Calculated properties

| formula | space group | case | functional | remark | result | measured |
|---|---|---|---|---|---|---|
| CsCl-type AgLi | Pm-3m | - | DFT (PBEsol) | without LO-TO splitting | highest zone-center phonon frequency 340 cm⁻¹ | - |
| orthorhombic Pt₅PdGe₂Si | No. 38 | +1.5% uniaxial strain along [010] | DFT (PBEsol) | - | volume 14.9 Å³ per atom | - |
| cubic HfCr₃N₄ | No. 221 | - | DFT (PBEsol) | not the ground state | volume 9.5 Å³ per atom | - |
| monoclinic InGaAlAs₃ | No. 8 | - | DFT (LDA) | - | formation energy -0.34 eV per atom | - |
| trigonal ordered In₀.₅Ga₀.₅N | No. 156 | - | DFT (PBEsol) | without LO-TO splitting | highest zone-center phonon frequency 646 cm⁻¹ | - |
| WMoN2 | P63/mmc | +1.5% biaxial strain in the (0001) plane | DFT (PBE) | - | volume 10.4 Å³ per atom | - |
| rhombohedral scandium aluminate | No. 160 | - | DFT (PBE) | - | formation energy -3.25 eV per atom | - |
| Sn4S3Te | R-3m | - | DFT (LDA) | - | volume 24.8 Å³ per atom | - |
| InScZnO4 | R3m | - | DFT (PBEsol) | - | hole mass (harmonic mean over directions) 1.891 m_e | - |
| rhombohedral PtPd₄ | No. 166 | +1% uniaxial strain along [0001] | DFT (r2SCAN) | - | calculated band gap 0.00 eV | - |
| NaCl-type strontium sulfide | - | at 6 GPa | DFT (LDA) | - | hole mass (harmonic mean over directions) 0.473 m_e | - |
| Mn3Sn | P63/mmc | spins alternating (0001) planes | DFT (PBE) | - | volume 14.0 Å³ per atom | Mn3Sn (P63/mmc): volume 15.77 Å³/atom (diffraction) |
| HfZrN2 | P-6m2 | - | DFT (PBE) | - | density of states within about 0.4 eV of the Fermi level 0.266 states/eV per atom; energy relative to the P3m1 order 0.667 meV/atom | - |
| orthorhombic germanium difluoride | No. 19 | -1.5% biaxial strain in the (100) plane | DFT (LDA) | doubtful | mean electron effective mass 1.18 electron masses | - |
| rhombohedral TiTaNb₂Ni₈ | No. 160 | - | DFT (r2SCAN) | - | density 9.728 g/cm³; mean distance to the nearest neighbour 2.474 Å; lattice constant a 4.735 Å; lattice constant c 23.32 Å; mean distance from the Ni site to its 6 nearest neighbours 2.372 Å | - |
| antimony trisulfide | - | free-standing 2D crystal, +2.4% uniaxial strain along a shortest lattice vector | DFT (PBE) | - | energy relative to the unstrained cell 3.296 meV/atom; uniaxial stress, positive in tension 1.660 N/m | - |
| pyrochlore cadmium pyrotantalate | - | +3% biaxial strain in the (001) plane, other dimensions held | DFT (PBEsol) | - | mean distance to the nearest neighbour 2.075 Å; shortest distance from O to its first shell of neighbours 1.986 Å; longest distance from O to its first shell of neighbours 2.296 Å | - |
| orthorhombic ReMo₃Te₈ | No. 44 | - | DFT (PBE) | - | density of states within about 0.4 eV of the Fermi level 0.222 states/eV per atom | - |
| NdSb | I4/mmm | - | DFT (PBEsol) | - | calculated band gap 0.00 eV | - |
| Ti6SeS5 | P-6m2 | - | DFT (PBE) | - | calculated band gap 0.00 eV | - |
| orthorhombic ordered Ge₀.₅Si₀.₅O₂ | No. 18 | +2.4% biaxial strain in the (100) plane, other dimensions held | DFT (PBEsol) | - | lowest optical phonon at the zone centre (negative if imaginary) 219.1 cm⁻¹; mean electronic relative permittivity 4.157; long-wavelength refractive index (mean over directions) 2.039 | - |
| trigonal magnesium orthosilicate | No. 164 | +1.5% biaxial strain in the (10-10) plane | DFT (PBEsol) | - | lowest optical phonon at the zone centre (negative if imaginary) 142.1 cm⁻¹ | - |
| auricupride (AuCu₃) | - | +3% uniaxial strain along [001], other dimensions held | DFT (PBEsol) | - | mean distance to the nearest neighbour 2.626 Å; shortest distance from Au to its first shell of neighbours 2.626 Å; longest distance from Au to its first shell of neighbours 2.666 Å | - |
| trigonal PbSi₃Ge₄ | No. 156 | - | PET-MAD-S 1.6 (machine-learned potential) | - | bulk modulus 63 GPa | - |